{"compound": "TaMo", "space_group": "Pm-3m, cubic", "method": "optB88-vdW", "volume [Å³ per atom]": 16.8}
{"compound": "Ba", "space_group": "Im-3m, cubic", "system": "-1.2% uniaxial strain along [111]", "lab value": "unstrained Ba (Im-3m): volume 63.44 Å³/atom (300 K, diffraction)", "method": "optB86b-vdW", "volume [Å³ per atom]": 57.8}
{"compound": "delafossite LaCuO2", "method": "DFT-PBE", "mean electron mass [electron masses]": 0.80}
{"compound": "B2NAs", "space_group": "P-4m2, tetragonal", "method": "DFT-PBEsol", "shear modulus (Hill average) [GPa]": 174.2, "Young's modulus (Hill average) [GPa]": 407.7, "elastic constant C11 [GPa]": 438.5, "elastic constant C12 [GPa]": 54.27, "elastic constant C13 [GPa]": 106.5, "elastic constant C33 [GPa]": 445.6}